Simulation summary

[r2SCAN meta-GGA] triclinic strontium germanate (SrGeO₃) (No. 2): bandgap (r2SCAN, SOC not included) = 4.13 eV; vs observed: SrGeO3 (cubic perovskite, Pm-3m): band gap = 2.7 eV
[HSE06 hybrid DFT] monoclinic CrPSe₂S₂ (No. 12): calculated smallest valence-to-conduction band separation at the same k-point = 1.46 eV